Benchmark for Eu3TaAs3O (Pnma)

Volume: experiment: 26.89 Å³/atom (diffraction) | calculated: r²SCAN+rVV10 25.43 Å³/atom